[GGA-PBEsol] ZrSiC2 in P63mc, +3% (0001) biaxial strain (remark: doubtful): direction-averaged optical dielectric constant = 13.63, zero-frequency electronic refractive index (directional average) = 3.691
[GGA-PBEsol] O3-sodium cobalt oxide in R-3m, -4.5% uniaxial strain parallel to [0001] (remark: doubtful): direction-averaged optical dielectric constant = 8.441, zero-frequency electronic refractive index (directional average) = 2.905
[GGA-PBE] ordered CdSe0.5S0.5 in Pmn21, under biaxial strain of +1.5% in the (001) plane, other dimensions fixed (remark: doubtful): direction-averaged optical dielectric constant = 7.737, zero-frequency electronic refractive index (directional average) = 2.782 [measured: CdSe0.5S0.5 (alloy, P63mc): refractive index = 2.35 (film, transmission)]
[GGA-PBEsol] CdZnSe2 in P3m1 (remark: doubtful): direction-averaged optical dielectric constant = 8.189, zero-frequency electronic refractive index (directional average) = 2.862
[GGA-PBEsol] zinc-blende AlAs in F-43m: direction-averaged optical dielectric constant = 9.593 [measured: electronic permittivity = 8.16]
[GGA-PBE] zinc-blende aluminum monophosphide, using the GaP cell parameters: direction-averaged optical dielectric constant = 8.140, zero-frequency electronic refractive index (directional average) = 2.853, birefringence (ne − no) = 0.000 [measured: unstrained AlP (cubic, F-43m): electronic permittivity = 7.6; unstrained AlP (sphalerite, F-43m): refractive index = 3.1 (298 K, far infrared, below TO phonon (static))]
[GGA-PBEsol] CsCaI2Br in Pmmm, under biaxial strain of +2% in the (001) plane, other dimensions fixed: direction-averaged optical dielectric constant = 3.434
[GGA-PBE] zinc-blende gallium mononitride in F-43m: direction-averaged optical dielectric constant = 6.120 [measured: electronic permittivity = 5.3 (zincblende, 300 K)]
[GGA-PBEsol] wurtzite AlSb in P63mc (remark: doubtful): direction-averaged optical dielectric constant = 11.67 [measured: AlSb (cubic, F-43m): electronic permittivity = 10.24]
[GGA-PBEsol] Sc2InBN4 in P2/m (remark: doubtful): direction-averaged optical dielectric constant = 8.197, zero-frequency electronic refractive index (directional average) = 2.863
[GGA-PBEsol] B1 burnt lime: direction-averaged optical dielectric constant = 3.852, zero-frequency electronic refractive index (directional average) = 1.963, birefringence (ne − no) = 0.000 [measured: electronic permittivity = 3.3 (rock-salt), refractive index = 1.838 (lime, at 589 nm)]
[GGA-PBEsol] rock-salt thallium monochloride in Fm-3m: direction-averaged optical dielectric constant = 4.666, zero-frequency electronic refractive index (directional average) = 2.160, birefringence (ne − no) = 0.000 [measured: TlCl (Pm-3m): electronic permittivity = 5; TlCl (cubic, Pm-3m): refractive index = 2.247 (at 589 nm)]
[GGA-PBEsol] BaSe2 (barium diselenide) in I4/mmm (remark: doubtful): direction-averaged optical dielectric constant = 6.370, zero-frequency electronic refractive index (directional average) = 2.524
[PBE+D3(BJ)] ordered GaSe0.5S0.5 in R3m, shear strain of +2.25% between the [1-100] and [0001] directions (remark: doubtful): direction-averaged optical dielectric constant = 7.264, zero-frequency electronic refractive index (directional average) = 2.695 [measured: unstrained GaSe0.5S0.5 (alloy, P63/mmc): electronic permittivity = 6.21 (single-oscillator fit of optical refractive index)]
[GGA-PBE] ordered Mg0.5Cd0.5S0.5Te0.5 in R3m, +0.5% (11-20) biaxial strain (remark: doubtful): direction-averaged optical dielectric constant = 6.335, zero-frequency electronic refractive index (directional average) = 2.517
[LDA] 4H-carbon, +1.6% uniaxial strain parallel to [0001]: direction-averaged optical dielectric constant = 5.818, zero-frequency electronic refractive index (directional average) = 2.412, birefringence (ne − no) = 0.086 [measured: unstrained C (diamond, Fd-3m): electronic permittivity = 5.66 (square of optical refractive index), refractive index = 2.417 (visible light); unstrained C (graphite, P63/mmc): size of the birefringence = 0.5 (single crystal)]
[PBE+D3(BJ)] c-boron monoarsenide: direction-averaged optical dielectric constant = 9.749
[GGA-PBEsol] BaGeO3 (barium metagermanate) in Amm2 (remark: doubtful): direction-averaged optical dielectric constant = 4.715, zero-frequency electronic refractive index (directional average) = 2.171 [measured: BaGeO3 (hexagonal): refractive index = 1.726 (at 589 nm, greatest principal value)]
[GGA-PBEsol] InTaC2 in P63mc, using the InVC2 cell parameters (remark: doubtful): direction-averaged optical dielectric constant = 13.15, zero-frequency electronic refractive index (directional average) = 3.627
[LDA] willemite-II trisilicon tetranitride, at p = 8 GPa: direction-averaged optical dielectric constant = 4.645 [measured: Si3N4 (amorphous) at ambient pressure: electronic permittivity = 3.8]
[GGA-PBEsol] AlB3P4 in P-43m, under uniaxial strain of +1.5% in the [111] direction, other dimensions fixed (remark: doubtful): direction-averaged optical dielectric constant = 10.09
[LDA] B1 lithium chloride, -2% (001) biaxial strain: direction-averaged optical dielectric constant = 3.138, zero-frequency electronic refractive index (directional average) = 1.771, birefringence (ne − no) = 0.007 [measured: unstrained LiCl (Fm-3m): refractive index = 1.662 (at 589 nm, 298 K); unstrained LiCl (NaCl structure, Fm-3m): electronic permittivity = 2.75 (290 K)]
[PBE+D3(BJ)] LiInBr4 in Cmmm: direction-averaged optical dielectric constant = 4.386, zero-frequency electronic refractive index (directional average) = 2.094
[r²SCAN] HgTe in P3221, +1% biaxial strain in the (0001) plane, other dimensions held (remark: doubtful): direction-averaged optical dielectric constant = 11.45, zero-frequency electronic refractive index (directional average) = 3.383 [measured: unstrained HgTe (F-43m): electronic permittivity = 14 (reststrahlen reflectivity), refractive index = 3.7]
[GGA-PBE] Tl3AsSe2S in Cm, -0.8% uniaxial strain along [001] (remark: doubtful): direction-averaged optical dielectric constant = 9.632, zero-frequency electronic refractive index (directional average) = 3.103
[r2SCAN+D3(BJ)] ordered Sc0.25Al0.25Ga0.5N in Pm: direction-averaged optical dielectric constant = 5.468
[PBE+D3] InAlP2 in P3m1: direction-averaged optical dielectric constant = 9.098
[GGA-PBE] Rb2FBr in P4/mbm: direction-averaged optical dielectric constant = 2.398
[r²SCAN] GePN3 in Amm2, using the SnPN3 cell parameters (remark: doubtful): direction-averaged optical dielectric constant = 5.288, zero-frequency electronic refractive index (directional average) = 2.300
[GGA-PBE] ordered ZnS0.2Se0.6Te0.2 in Imm2, +1.6% (001) biaxial strain (remark: doubtful): direction-averaged optical dielectric constant = 7.547, zero-frequency electronic refractive index (directional average) = 2.747
[GGA-PBE] ordered BaZr0.5Ti0.5O3 in Fm-3m: direction-averaged optical dielectric constant = 5.638, zero-frequency electronic refractive index (directional average) = 2.374, birefringence (ne − no) = 0.000
[GGA-PBEsol] ordered Mg0.25Zn0.75O in Amm2, -2.4% uniaxial strain parallel to [010] (remark: doubtful): direction-averaged optical dielectric constant = 4.551, zero-frequency electronic refractive index (directional average) = 2.133